Simulation summary

| crystal | space group | case | theory | remark | result | lab value |
|---|---|---|---|---|---|---|
| zinc-blende mercury telluride | - | - | PBEsol | - | polycrystalline shear modulus in the Voigt-Reuss-Hill approximation 14.26 GPa; aggregate Young's modulus Y (VRH) 38.42 GPa; c11 52.55 GPa; c12 36.56 GPa; c44 21.00 GPa; ν (Hill average) 0.347 | shear modulus 14.7 GPa, Young's modulus 39.4 GPa (290 K, Hill average from single-crystal stiffnesses), C11 54.8 GPa (zincblende, 290 K), C12 38.1 GPa (zincblende, 290 K), C44 20.4 GPa (single crystal, 290 K), Poisson's ratio 0.344 (isotropic average of measured elastic constants) |
| BaSrCdB2O6 | Cm | - | SevenNet-0 (machine-learned potential) | - | polycrystalline shear modulus in the Voigt-Reuss-Hill approximation 31.77 GPa; aggregate Young's modulus Y (VRH) 83.47 GPa; maximum zone-centre vibrational frequency of the computational cell 1216 cm^-1; ΔH_mix relative to Ba2CdB2O6 (C2/m) and Sr2CdB2O6 (C2/m) 7.601 meV/atom; ν (Hill average) 0.314; isotropic aggregate VP 4.815 km s⁻¹ | - |
| SiGe5 | #186 | - | PBEsol | - | polycrystalline shear modulus in the Voigt-Reuss-Hill approximation 48.71 GPa; aggregate Young's modulus Y (VRH) 119.2 GPa; c11 142.3 GPa; c12 41.08 GPa; c13 28.95 GPa; c33 165.4 GPa | - |
| In3P2As | #31 | - | GFN1-xTB (tight binding) | - | polycrystalline shear modulus in the Voigt-Reuss-Hill approximation 20.74 GPa; aggregate Young's modulus Y (VRH) 56.02 GPa; ν (Hill average) 0.350; estimated Vickers hardness (empirical correlation) 3.132 GPa; isotropic aggregate VP 4.276 km s⁻¹; isotropic aggregate VS 2.052 km s⁻¹ | - |
| KInC2O6 | #148 | - | PBEsol | - | polycrystalline shear modulus in the Voigt-Reuss-Hill approximation 24.05 GPa; aggregate Young's modulus Y (VRH) 62.50 GPa; c11 119.8 GPa; c12 39.80 GPa; c13 35.21 GPa | - |
| PbSnSTe | #12 | - | SevenNet-l3i5 (machine-learned potential) | - | polycrystalline shear modulus in the Voigt-Reuss-Hill approximation 21.70 GPa; aggregate Young's modulus Y (VRH) 55.83 GPa; ν (Hill average) 0.286; isotropic aggregate VP 3.264 km s⁻¹; isotropic aggregate VS 1.786 km s⁻¹; Debye temperature derived from elastic moduli 191.6 K | - |
| Ba2Hg3Ga | #25 | - | PBEsol | - | polycrystalline shear modulus in the Voigt-Reuss-Hill approximation 11.88 GPa; aggregate Young's modulus Y (VRH) 31.51 GPa; ν (Hill average) 0.326; isotropic aggregate VP 2.277 km s⁻¹; isotropic aggregate VS 1.156 km s⁻¹; Debye temperature derived from elastic moduli 124.9 K | - |
| WPt3Cu2 | #123 | - | EAM (force field) | doubtful: it relaxed to a cell whose proportions differ from the given one's by over 8% | polycrystalline shear modulus in the Voigt-Reuss-Hill approximation 50.96 GPa; aggregate Young's modulus Y (VRH) 140.5 GPa; c11 298.4 GPa; c12 111.4 GPa; c13 172.3 GPa; c33 220.0 GPa | - |
| TiHfSb | I4mm | - | MACE-MPA-0 (machine-learned potential) | - | polycrystalline shear modulus in the Voigt-Reuss-Hill approximation 68.77 GPa; aggregate Young's modulus Y (VRH) 176.1 GPa; c11 188.9 GPa; c12 116.4 GPa; c13 87.60 GPa; c33 243.2 GPa | - |
| In7P3As4 | #160 | - | PBEsol | - | polycrystalline shear modulus in the Voigt-Reuss-Hill approximation 28.54 GPa; aggregate Young's modulus Y (VRH) 73.88 GPa; c11 104.0 GPa; c12 41.18 GPa; c13 34.32 GPa; c33 111.3 GPa | - |
| MgCd2Zn3O6 | #156 | - | MACE-MPA-0 (machine-learned potential) | - | polycrystalline shear modulus in the Voigt-Reuss-Hill approximation 29.01 GPa; aggregate Young's modulus Y (VRH) 79.73 GPa; c11 153.3 GPa; c12 76.34 GPa; c13 73.49 GPa; c33 205.3 GPa | - |
| Ti2Pt2SnSi | #115 | - | PET-OMAD-S (machine-learned potential) | - | polycrystalline shear modulus in the Voigt-Reuss-Hill approximation 64.75 GPa; aggregate Young's modulus Y (VRH) 170.7 GPa; c11 251.3 GPa; c12 97.13 GPa; c13 122.8 GPa; c33 221.4 GPa | - |
| silicon-III | - | at 4 GPa | PBEsol | - | polycrystalline shear modulus in the Voigt-Reuss-Hill approximation 62.81 GPa; aggregate Young's modulus Y (VRH) 157.8 GPa; c11 196.3 GPa; c12 63.71 GPa; c44 60.59 GPa; ν (Hill average) 0.256 | Si (Fd-3m) at ambient pressure: shear modulus 66.2 GPa, Young's modulus 162 GPa; Si (diamond, Fd-3m) at ambient pressure: Poisson's ratio 0.22 (single crystal) |
| KLaPo2 | #194 | - | PET-MAD-S 1.6 (machine-learned potential) | - | polycrystalline shear modulus in the Voigt-Reuss-Hill approximation 15.87 GPa; aggregate Young's modulus Y (VRH) 40.75 GPa; c11 61.15 GPa; c12 32.29 GPa; c13 16.12 GPa; c33 42.19 GPa | - |
| Cd2HgZn3Se6 | #156 | - | Stillinger-Weber (force field) | - | polycrystalline shear modulus in the Voigt-Reuss-Hill approximation 27.23 GPa; aggregate Young's modulus Y (VRH) 70.92 GPa; c11 108.1 GPa; c12 44.69 GPa; c13 36.01 GPa; c33 91.82 GPa | - |
| SrZrV2O8 | #164 | - | PET-MAD-S 1.6 (machine-learned potential) | - | polycrystalline shear modulus in the Voigt-Reuss-Hill approximation 28.40 GPa; aggregate Young's modulus Y (VRH) 75.64 GPa; c11 132.3 GPa; c12 70.15 GPa; c13 42.40 GPa; c33 110.2 GPa | - |
| TiNb3C2N2 | #123 | - | PET-OMat-S (machine-learned potential) | - | polycrystalline shear modulus in the Voigt-Reuss-Hill approximation 148.9 GPa; aggregate Young's modulus Y (VRH) 379.3 GPa; c11 570.0 GPa; c12 138.4 GPa; c13 128.5 GPa; c33 584.0 GPa | - |
| LaEr2Ga | #123 | - | MACE-MPA-0 (machine-learned potential) | - | polycrystalline shear modulus in the Voigt-Reuss-Hill approximation 28.22 GPa; aggregate Young's modulus Y (VRH) 70.60 GPa; c11 89.72 GPa; c12 31.13 GPa; c13 33.03 GPa; c33 58.99 GPa | - |
| MgLaPtAu | R3m | - | PET-MAD-S 1.6 (machine-learned potential) | - | polycrystalline shear modulus in the Voigt-Reuss-Hill approximation 29.48 GPa; aggregate Young's modulus Y (VRH) 78.17 GPa; c11 119.8 GPa; c12 57.75 GPa; c13 55.22 GPa; c33 100.2 GPa | - |
| TaW2ReP4 | P-6m2 | - | PET-OMat-S (machine-learned potential) | - | polycrystalline shear modulus in the Voigt-Reuss-Hill approximation 125.5 GPa; aggregate Young's modulus Y (VRH) 317.0 GPa; c11 322.9 GPa; c12 137.9 GPa; c13 157.9 GPa; c33 498.0 GPa | - |
| IrCoNi2Si2 | #99 | - | SevenNet-l3i5 (machine-learned potential) | - | polycrystalline shear modulus in the Voigt-Reuss-Hill approximation 61.66 GPa; aggregate Young's modulus Y (VRH) 170.1 GPa; c11 268.9 GPa; c12 233.7 GPa; c13 185.3 GPa; c33 366.8 GPa | - |
| Ca6Se3Te2S | #12 | - | MACE-MPA-0 (machine-learned potential) | - | polycrystalline shear modulus in the Voigt-Reuss-Hill approximation 28.95 GPa; aggregate Young's modulus Y (VRH) 70.91 GPa; maximum zone-centre vibrational frequency of the computational cell 229.1 cm^-1; ΔH_mix relative to Ca2SeTe (R-3m) and Ca2SeS (R-3m) 17.96 meV/atom; ν (Hill average) 0.225; isotropic aggregate VP 4.652 km s⁻¹ | - |
| InGeSbS | #156 | - | PET-OMAD-S+D3(BJ) (machine-learned potential) | - | polycrystalline shear modulus in the Voigt-Reuss-Hill approximation 21.51 GPa; aggregate Young's modulus Y (VRH) 54.58 GPa; c11 84.37 GPa; c12 24.08 GPa; c13 24.62 GPa; c33 49.31 GPa | - |
| TaWRu4 | #65 | - | PET-OMat-S (machine-learned potential) | - | polycrystalline shear modulus in the Voigt-Reuss-Hill approximation 63.44 GPa; aggregate Young's modulus Y (VRH) 174.5 GPa; ν (Hill average) 0.375; isotropic aggregate VP 4.795 km s⁻¹; isotropic aggregate VS 2.142 km s⁻¹; Debye temperature derived from elastic moduli 289.2 K | - |